First-principles data

At the PBEsol level, a Ru_Si center in AlB2-type yttrium disilicide (site fraction 1/16) shows a substitutional energy of -1.7 eV.
At the HSE06 level, the (10-10) surface of Sc2Zn2O5 (space group P-3m1) (11.0 Å film) shows a calculated minimum direct band gap of 3.583 eV.
At the TASK level, Mo3VSe3Te5 (space group P3m1, no. 156) shows a DOS within ~0.4 eV of E_F of 0.135 states/eV per atom, a spin polarisation in the vicinity of the Fermi level of 39.63 % and a maximum local spin moment of 1.686 Bohr magnetons.
At the HSE06 level, a (100)-oriented surface of Ag2SnS2Se (space group Cmc2_1, no. 36) (12.2 Å thin film) shows a calculated band gap of 1.9 eV.
At the HSE06 level, a (101)-oriented surface of Ti2NbRu3 (space group P4/mmm, no. 123) (8.7 Å thin film) shows an electron work function of 3.8 eV.
At the HSE06 level, a (001)-oriented surface of Au5Ag6Ga (space group Immm, no. 71) (17.9 Å thin film) shows a DOS within ~0.2 eV of E_F of 0.221 states/eV per atom.
According to r²SCAN, a neutral C vacancy (next to 6 Nb) in TiNbCSn (space group P-3m1) (32-atom cell) has a DOS within ~0.4 eV of E_F of 0.484 states/eV per atom.
At the LDA level, a (11-20)-oriented surface of InSnBi (space group P3m1, no. 156) (8.5 Å thin film) (remark: doubtful) shows a DOS within ~0.2 eV of E_F of 0.529 states/eV per atom.
According to LDA, a v_N^{0} center (next to 1 In, 4 Sc and 1 Y) in Y2Sc5InN8 (space group P4/mmm, no. 123) (32-atom cell, μ_i = μ_i(pure element)) (remark: doubtful: it includes the strain energy of another functional's geometry) has a formation energy of 3.6 eV.
At the r2SCAN+SOC level, a Mg_In center (site 3 of 5) in In5Ga2As2Sb5 (space group Cm, no. 8) (site fraction 1/15) (remark: doubtful: it includes the strain energy of another functional's geometry) shows a substitutional energy of 0.1 eV.
At the PBEsol level, Ta3IrRh2 (space group P4/mmm) shows an E_form of -0.5 eV/atom.
At the r²SCAN level, Mn7AsP3 (space group P-6m2, no. 187) shows an E_form of -0.4 eV/atom.
At the SOGGA level, an In_Sn center in Pd2CuSn (space group P4/mmm, no. 123) (site fraction 1/8) (remark: doubtful: it includes the strain energy of another functional's geometry) shows a substitutional energy of 0.0 eV.
According to MS-PBEl, a (110)-oriented surface of Zr2TiCu (space group P4/mmm, no. 123) (6.5 Å thin film) has an electron work function of 3.7 eV.
At the r²SCAN level, La substituting for Ti in Ti3Ni4 (space group R-3) (1 in 12) shows a unit-cell parameter c of 5.037 Å, an average distance from the dopant site to its 10 nearest neighbors of 2.907 Å and a relative variation of the volume per atom of 4.645 %.
According to PBEsol, a slab cut parallel to the (11-20) plane of PtFeO2 (film thickness ~8 Å, plane indexed on the ordered lattice, Co replacing the outermost Fe atoms) has a total magnetic moment per atom of 0.4 μB/atom.
At the r2SCAN+D3(BJ)-ATM level, Cl substituting for P in Rh4SiP (space group R-3m) (1 in 4) shows a substitutional energy of 4.4 eV.
According to BLYP, a (10-11)-oriented surface of hcp aluminum (space group P6_3/mmc, no. 194) (6.5 Å thin film) has an electron work function of 3.5 eV. As measured, Al (fcc, Fm-3m) has a work function of 4.3 eV.
According to PBEsol, RbUAuTe3 (space group Cmcm, no. 63) has a DOS within ~0.4 eV of E_F of 1.062 states/eV per atom, a spin polarisation in the vicinity of the Fermi level of 98.95 % and a maximum local spin moment of 2.039 Bohr magnetons.
According to PET-MAD-S 1.6 (machine-learned potential), a neutral B interstitial in Sr2Rh5Zn5 (space group Pmmm) (24-atom cell, from the pure elements) has a formation energy of 0.1 eV.
According to LDA, a (100)-oriented surface of Ta3Pd (space group Cmmm, no. 65) (8.6 Å thin film) has a DOS within ~0.2 eV of E_F of 1.066 states/eV per atom.
According to r²SCAN, SrSnF6 (space group Immm, no. 71) has a volume per atom of 21 Å³ per atom.
According to HSE06, a Pd_Ta center in cubic potassium tantalate (site fraction 1/7) (remark: doubtful: it includes the strain energy of another functional's geometry) has a substitutional energy of 12.4 eV.
According to LDA, a (100)-oriented surface of Zr2Pt2Ga (space group C2/c, no. 15) (4.4 Å thin film) has an electron work function of 3.5 eV.
At the r²SCAN level, a (010)-oriented surface of InGa4NAs4 (space group Cm, no. 8) (7.8 Å thin film) shows an electron affinity (EA) of 3.9 eV.
At the HSE06 level, a Ni_Au center in CaAu4Cd2 (space group I4/mmm, no. 139) (site fraction 1/16) (remark: doubtful: it includes the strain energy of another functional's geometry) shows a substitutional energy of 1.0 eV.
According to PBEsol, a slab cut parallel to the (100) plane of Mn3Ga2Al2 (roughly 8 angstroms thick, using the ordered phase's crystallographic axes) has an electron work function of 4.4 eV.
According to PBEsol, Fr4Zn2Cd2SbAs3 (space group Imm2, no. 44) has an E_form of -0.3 eV/atom.
According to PBEsol, the (010) surface of Ta3W2Mo3 (space group Immm) (9.0 Å film) has an E_surf of 3.2 J m-2.
At the LDA level, a (100)-oriented surface of orthorhombic calcium stannate (8.5 Å thin film) shows an ionization potential (IP) of 6.6 eV. Experiment gives CaSnO3 (Pnma) an ionisation energy of 8.305 eV (film, 12 nm, in situ UPS).
According to PBEsol, Pt3Ag5 (space group R-3m, no. 166) has a DOS within ~0.4 eV of E_F of 0.431 states/eV per atom.
At the vdW-DF-cx level, a neutral Sn vacancy (site 1 of 6) in Sn3Ge2 (space group Cm) (30-atom cell, Ge-rich) (remark: doubtful: it includes the strain energy of another functional's geometry) shows a formation energy of 1.2 eV.